Calculated properties

- La<sub>4</sub>O<sub>4</sub>TeSe (space group P4/mmm): DFT (r2SCAN) volume per atom 21.6 Å³ per atom
- LiNiSb (space group F-43m): DFT (r2SCAN) line resistivity at 8 nm linewidth and 300 K (square cross-section, r2SCAN) 18.2 uOhm cm
- 1T-niobium(IV) telluride: DFT (r2SCAN) magnetic moment per atom 0.00 μ_B/atom
- HfSeI (space group P4<sub>2</sub>/mmc): r2SCAN+rVV10, for the best-conducting or the mean polarisation energy ħω_pl of the lowest plasma resonance (highest-conductivity or mean polarisation) 19.40 eV
- cubic perovskite strontium titanium trioxide: DFT (r2SCAN) electron effective mass 0.69 m_0; vs experimental value: electron mass 1.8 mₑ (roughly, a density-of-states mass, at light doping, below 9 K, from the electronic specific heat, on Nb-doped single crystals)
- CaNiGe (space group Pnma): r2SCAN, for the best-conducting or the mean polarisation energy ħω_pl of the lowest plasma resonance (highest-conductivity or mean polarisation) 14.80 eV
- hafnium diantimonide (HfSb<sub>2</sub>) (space group P4/nmm): linear response in PBEsol λ<sub>ep</sub> 0.54
- CaMg<sub>2</sub>Au (space group Cmcm): r2SCAN, from the optical spectrum Drude plasma energy ħω_p 4.69 eV
- Ag2SiP2 (space group Ibam): r2SCAN+rVV10 calculated density 5.44 g/cm3, formation energy ΔE<sub>cp</sub> relative to the most competing phases 87 meV atom⁻¹, cohesion energy 3.67 eV/atom
- RbCaI<sub>3</sub> (space group Pm-3m): hybrid DFT (HSE06) calculated VBM–CBM gap 4.41 eV
- LaSn2Bi (space group P4/mmm): DFT (r2SCAN) calculated VBM–CBM gap 0.00 eV
- PtAuAl4 (space group P4/mmm): r2SCAN, from the optical spectrum Drude plasma energy ħω_p 7.74 eV
- Ca<sub>3</sub>H<sub>4</sub>Br<sub>2</sub> (space group I4/mmm): r2SCAN+rVV10 volume per atom 17.2 Å³ per atom
- TlPt<sub>2</sub>Se<sub>3</sub> (space group P6<sub>3</sub>mc): r2SCAN with spin-orbit coupling bandgap computed using r2SCAN with SOC 1.10 eV
- CaMgCd (space group Imma): DFT (r2SCAN) width of the hyperbolic energy window 0.00 eV, CIELAB chroma 13, lightness L* 91, a* -4, b* 12, minimum plasma energy over polarizations 5.27 eV
- BaS2 (space group I4/mcm): r2SCAN+rVV10 calculated density 4.09 g/cm3, formation energy ΔE<sub>cp</sub> relative to the most competing phases 25 meV atom⁻¹, cohesion energy 4.46 eV/atom; vs experimental value: BaS2 (YbS2 type, C2/c): density 3.84 g/cm³ (single crystal, X-ray density, X-ray diffraction)
- RhAsO (space group Pmn2<sub>1</sub>): DFT (PBE) calculated density 7.64 g/cm3, formation energy ΔE<sub>cp</sub> relative to the most competing phases 57 meV atom⁻¹, cohesion energy 4.71 eV/atom
- Tl<sub>3</sub>Ag<sub>2</sub>Te<sub>6</sub> (space group I4/mmm): DFT (PBEsol) formation enthalpy -0.13 eV/atom
- half-Heusler CaAuBi: DFT (r2SCAN) volume per atom 27.4 Å³ per atom; vs experimental value: volume 26.80 Å³/atom (diffraction)
- SrCd2BrCl5 (space group P3m1): hybrid DFT (HSE06) calculated VBM–CBM gap 4.42 eV
- ThAuSn (space group Imm2): DFT (r2SCAN) calculated density 12.11 g/cm3, formation energy ΔE<sub>cp</sub> relative to the most competing phases 52 meV atom⁻¹, cohesion energy 4.91 eV/atom, N(E<sub>F</sub>) 0.35 per eV per atom
- AlHS2 (space group Cc): DFT (r2SCAN) formation enthalpy -0.82 eV/atom
- Al4CrO5(OH)5 (space group Cm): a switching path (energies and Berry phases in r2SCAN+rVV10) intrinsic coercive field 6.7 MV/cm
- Zr<sub>2</sub>CBi (space group P6<sub>3</sub>/mmc): DFT (r2SCAN) phonon-limited resistivity along the most conductive direction at room temperature 16.56 uOhm cm
- KYbAu<sub>2</sub>Sb<sub>2</sub> (space group P-3m1): r2SCAN+rVV10 (remark: the magnetic order is undecided) largest atomic magnetic moment 0.34 μB, spontaneous magnetization 0.03 T, magnitude of the spin polarization at the Fermi level 81 %
- BiTiBO5 (space group P21/c): HSE06, on the structure from r2SCAN ion-clamped dielectric constant from the HSE06 hybrid functional 4.88
- CaMgSn (space group Pnma): DFT (r2SCAN) formation enthalpy -0.65 eV/atom
- CsAg<sub>2</sub>HS<sub>2</sub> (space group P3m1): DFT (r2SCAN) volume per atom 23.6 Å³ per atom
- NaN3 (space group P-6m2): hybrid DFT (HSE06) calculated direct band gap 4.92 eV
- NaBiNb<sub>2</sub>S<sub>4</sub> (space group R-3m): r2SCAN+rVV10 calculated density 5.78 g/cm3, formation energy ΔE<sub>cp</sub> relative to the most competing phases 20 meV atom⁻¹, cohesion energy 4.90 eV/atom, N(E<sub>F</sub>) 0.09 per eV per atom
- NbHS<sub>2</sub> (space group P6<sub>3</sub>/mmc): hybrid DFT (HSE06) calculated VBM–CBM gap 2.29 eV
- NaTmTl2 (space group Fm-3m): DFT (r2SCAN) (remark: 4f moments left out) magnetic moment per atom 0.00 μ_B/atom